PET-OMat-S (machine-learned potential) run on HfNbN2 (space group P-6m2) finished: lowest optical phonon at the zone centre (negative if imaginary) = 150.3 cm⁻¹
GW (G0W0 from PBE) run on Mg4HfN4 (space group P-43m) finished: computed band gap = 3.17 eV
PBEsol run on γ-Si3N4 finished: formation energy = -1.18 eV/atom; vs experimental value: formation enthalpy = -776 kJ/mol (powder, oxide melt drop solution calorimetry)
PBE run on LaNiIn2 (space group Cmcm) finished: lattice constant a = 4.478 Å, lattice constant b = 17.26 Å, lattice constant c = 9.783 Å
PBE run on BaAg2Se2 (space group I4/mmm), -1% biaxial strain in the (001) plane finished: strain normal to the (001) plane = 0.879 %
PET-MAD-S 1.6 (machine-learned potential) run on Mg10Al3Cd (space group Cm) finished: shear modulus (Hill average) = 23.04 GPa, Young's modulus (Hill average) = 59.07 GPa, Poisson's ratio (Hill average) = 0.282, longitudinal speed of sound in a polycrystal = 5.596 km/s, transverse speed of sound in a polycrystal = 3.083 km/s, elastic Debye temperature = 368.7 K
r2SCAN run on Pt2Ni3 (space group I4/mmm) finished: net magnetic moment = 0.58 μB/atom
PBE run on TaNb2N3 (space group P21/m), uniaxial strain ∥ [001]: -2% finished: density of states within about 0.4 eV of the Fermi level = 0.413 states/eV per atom
PBEsol run on In3ScN4 (space group Pm) finished: shear modulus (Hill average) = 49.38 GPa, Young's modulus (Hill average) = 132.4 GPa, Poisson's ratio (Hill average) = 0.341, longitudinal speed of sound in a polycrystal = 5.790 km/s, transverse speed of sound in a polycrystal = 2.843 km/s
r2SCAN+rVV10 run on HfS2 (space group Pa-3) finished: computed band gap = 0.75 eV; vs experimental value: HfS2 (1T, CdI2-type, P-3m1): band gap = 1.99 eV (300 K, optical absorption)
PBE+D3(BJ) run on NbSSe (space group R3m), under biaxial strain of +0.8% in the (0001) plane finished: lattice constant a = 3.386 Å, lattice constant c = 18.08 Å, density = 5.659 g/cm³, mean distance to the nearest neighbour = 2.512 Å, shortest distance from S to its first shell of neighbours = 2.462 Å, longest distance from S to its first shell of neighbours = 2.462 Å
PBEsol run on CoAg2Cu2 (space group R3m), +1.5% (0001) biaxial strain, out-of-plane dimension fixed finished: mean distance to the nearest neighbour = 2.620 Å, shortest distance from Cu to its first shell of neighbours = 2.485 Å, longest distance from Cu to its first shell of neighbours = 2.725 Å
PBE+D3(BJ) run on W2MoS5Se (space group Cm), +2% uniaxial deformation along [010], cell otherwise fixed (remark: doubtful) finished: mean electron effective mass = 0.62 m_e
PBE run on AgBaF3 (space group Pm-3m) finished: formation energy = -2.38 eV/atom
WC run on NaTlO (space group P63mc) finished: mean electron effective mass = 0.26 m_e
BKS (force field) run on SiO2 (space group Pna21), uniaxial strain ∥ [001]: +1.6% (remark: doubtful: this method may have relaxed the cell to another structure than the given one; without LO-TO splitting) finished: highest zone-center phonon frequency = 1256 cm-1; vs experimental value: unstrained SiO2 (P42/mnm): highest zone-centre phonon = 966.2 cm⁻¹ (Raman)
PBEsol run on wurtzite AlSb finished: volume = 29.2 Å³/atom; vs experimental value: AlSb (F-43m): volume = 28.86 Å³/atom (diffraction)
PBEsol run on Co3Sn2 (space group R-3m), under biaxial strain of +4.5% in the (0001) plane finished: volume = 15.6 Å³/atom
BLYP run on AlB2-type MoB2, under biaxial strain of -3% in the (0001) plane finished: density of states within about 0.2 eV of the Fermi level = 0.577 states/eV per atom, mean Fermi velocity = 5.658 10⁵ m/s, energy relative to the unstrained cell = 30.84 meV/atom, mean in-plane stress, positive in tension = -18.17 GPa
LDA run on Ag (space group R-3m), uniaxial strain ∥ [1-100]: -1.5% (remark: doubtful) finished: energy relative to the unstrained cell = 1.491 meV/atom
PW91 run on NaSr2OsS6 (space group Fm-3m), at 6 GPa finished: computed band gap = 0.00 eV
PBE+U run on KCoFeF6 (space group P321) finished: lattice constant a = 9.225 Å, lattice constant c = 5.446 Å
r2SCAN run on MgZn3O4 (space group Cm) finished: computed band gap = 1.92 eV; vs experimental value: MgZn3O4 (alloy, P63mc): band gap = 3.83 eV (film, optical absorption)
r2SCAN+rVV10 run on CuAu-ordered Ga2PAs (space group P-4m2), +0.5% biaxial strain in the (001) plane finished: energy relative to the unstrained cell = 0.392 meV/atom, mean in-plane stress, positive in tension = 0.726 GPa
WC run on MoRu4 (space group P-6m2) finished: density of states within about 0.2 eV of the Fermi level = 0.944 states/eV per atom
PBEsol run on VWSi4 (space group C2/m), uniaxial strain ∥ [010]: +1% finished: volume = 13.0 Å³/atom
PBEsol run on Sn2Ge3SiN8 (space group Cm), +0.5% biaxial strain in the (001) plane finished: longest distance from N to its first shell of neighbours = 2.136 Å, strain normal to the (001) plane = -0.205 %
PBEsol run on AgCuSn2 (space group P3m1), cell parameters taken from AgCuAl2 (remark: doubtful) finished: Drude plasma energy (along c) = 9.623 eV
LDA run on Y2Ni3PCl (space group R3m), +2% uniaxial strain along [0001] finished: density of states within about 0.2 eV of the Fermi level = 0.506 states/eV per atom
PBE run on La6Rh4Co13 (space group Im-3m) finished: formation energy = -0.05 eV/atom
SevenNet-0 (machine-learned potential) run on FeNi2Ge (space group P4/mmm), under biaxial strain of +2% in the (001) plane (remark: not the ground state) finished: energy relative to the unstrained cell = 3.491 meV/atom, mean in-plane stress, positive in tension = 2.284 GPa
LDA run on In2GaAlO6 (space group P-6m2) finished: bulk modulus = 207 GPa